Computed values

CsTlMoCl<sub>6</sub> (P312)
functional: r2SCAN+U+rVV10
⟨μ<sub>spin</sub>(Mo)⟩ including induced moments: 2 μB

Tl2HgNpCl6 (R3)
functional: hybrid DFT (HSE06)
computed energy gap: 2.71 eV

rhombohedral SbI<sub>3</sub>
functional: hybrid DFT (HSE06)
computed minimum vertical gap between the valence and conduction bands: 2.61 eV
computed electronic band gap E<sub>g</sub> with SOC included: 2.16 eV
computed SOC-corrected minimum direct gap: 2.26 eV
expt.: band gap 2.2 eV, band gap 2.1 eV (single crystal, 295 K, optical absorption)

ZnGa<sub>4</sub>Al (C2/c)
functional: DFT (r2SCAN)
partial DOS of Zn 3d states at E<sub>F</sub> per eV and Zn atom: 0.012
partial DOS of Ga 4s states at E<sub>F</sub> per eV and Ga atom: 0.093
partial DOS of Ga 4p states at E<sub>F</sub> per eV and Ga atom: 0.33
partial DOS of Al 3p states at E<sub>F</sub> per eV and Al atom: 0.24